Computed values

DFT-HSE06 run on SnI2 in Pnma finished: computed smallest valence-to-conduction band separation at the same k-point = 2.83 eV; vs measured: SnI2 (layered 2H-PbI2 type (1T) monolayer, P-3m1): band gap 2.9 eV (monolayer, film, scanning tunnelling spectroscopy)
DFT-HSE06 run on rhombohedral Ac3LaTe6 in R-3c finished: computed smallest valence-to-conduction band separation at the same k-point = 1.67 eV